Task: estimate the r2SCAN result for Sc4Pt3Ga [Im-3m].
Answer: density ρ 9.68 g cm⁻³, energy relative to the most stable decomposition products 32 meV atom⁻¹, cohesion energy 5.65 eV per atom and density of states at the Fermi energy 0.48 per eV per atom

Q: What does r2SCAN give for AsN9 [P2_1/c]?
A: The r2SCAN high-frequency relative permittivity is 3.01.

Task: estimate the r2SCAN result for Sc4ZnGa3 [Amm2] (remark: the magnetic order is undecided).
Answer: max. atomic moment 0.18 μB, magnetisation μ0M 0.10 T and absolute DOS spin polarization at EF 11 %

Task: estimate the optB86b-vdW result for DyClF2 [Cmcm] (remark: 4f moments left out).
Answer: magnetic moment 0.00 μB/atom

Q: What does r2SCAN give for the (010) surface of Li3SbS4 [Pmn21]?
A: The ionisation energy is 6.45 eV.

Task: estimate the r²SCAN+rVV10 result for Li3Ba2TaN4 [C2/c].
Answer: density ρ 5.81 g cm⁻³, energy relative to the most stable decomposition products -14 meV atom⁻¹ and cohesion energy 4.76 eV per atom

Q: What does r2SCAN give for PbMgCdO4 [Imma]?
A: The magnetic moment is 0.00 μB/atom.

Task: estimate the r2SCAN result for β-Mn-type Mo3Al2C.
Answer: shear modulus 91 GPa and Young's modulus 240 GPa

Task: estimate the r²SCAN+rVV10 result for disodium tetratellurite [P-1].
Answer: calculated energy band gap 3.35 eV

Task: estimate the r²SCAN+rVV10 result for CaMg4Zn2 [Cmmm].
Answer: bulk elastic modulus 43 GPa

Task: estimate the HSE06 result for La2MgRuO6 [R-3].
Answer: calculated min. direct gap 2.09 eV

Task: estimate the r2SCAN result for SrNiAl4 [Cmcm].
Answer: bulk elastic modulus 72 GPa

Task: estimate the r2SCAN result for the (210) A15 triniobium germanide surface.
Answer: E_surf 2.11 J/m²

Q: What does r2SCAN give for YTa2N4 [Pnma]?
A: The shear modulus is 142 GPa and the Young's modulus is 356 GPa.

Task: estimate the r2SCAN result for LuPdGa [Pnma].
Answer: atomic volume 18.7 Å³/atom

Task: estimate the r²SCAN+U+rVV10 result for the (31-1) In2V2O7 surface [C2/m].
Answer: E_surf 1.13 J/m²

In the lab, SnTe (Fm-3m) shows a volume of 31.45 Å³/atom (diffraction).
Q: What does r²SCAN+rVV10 give for rocksalt tin monotelluride [Fm-3m]?
A: The atomic volume is 31.9 Å³/atom.

Task: estimate the G0W0 with spin-orbit coupling result for Cs4HfSe4 [I-42m].
Answer: calculated energy band gap 4.52 eV

In the lab, ZnGeN2 (Pna21) shows a band gap of 3.3 eV (approximate value).
Q: What does r²SCANh give for orthorhombic zinc germanium dinitride [Pna2_1] (spin polarisation off)?
A: The calculated min. direct gap is 3.13 eV and the density ρ is 6.12 g cm⁻³.

Q: What does G₀W₀@r²SCAN give for DyAgO2 [R-3m] (remark: 4f levels left out)?
A: The lowest direct QP gap from one-shot GW starting from r2SCAN is 4.62 eV and the direct QP gap minus fundamental QP gap (G_0W_0 from r2SCAN) is 0.40 eV.

Q: What does QSGW with the vertex give for Mg4ZnO5 [I4/m]?
A: The vertex-corrected QSGW band gap is 7.28 eV and the minimum direct band gap from QSGW with vertex corrections is 7.89 eV.

Q: What does the study of a defect in HSE06 (with r²SCAN's lattice and size correction) give for interstitial H in CuGaOS [P21/c]?
A: The donor level below the CBM (HSE06) is 0.34 eV, the acceptor transition level of the defect above the valence band maximum (HSE06) is 1.03 eV, the HSE06-calculated depth ΔE of the deepest defect level from the closer of Ec and Ev is 0.34 eV and the formation energy of interstitial H⁺ at the valence band maximum (HSE06, relative to H2 gas) is 0.77 eV.

Task: estimate the r²SCAN+rVV10 result for PdInSb [P4_2/mmc].
Answer: particle elongation (Gibbs–Wulff construction) 1.11, ECS flatness 1, fraction of the Wulff shape covered by the predominant {hkl} family 37 %, weighted surface energy γ̄ (Wulff shape) 0.81 J/m², formation energy ΔEf for a 5 nm crystallite -0.248 eV per atom and sphericity Ψ of the equilibrium particle shape 0.96

Q: What does r²SCAN+rVV10 give for the (100) TlHP2O7 surface [P2_1/c]?
A: The E_surf is 0.58 J/m².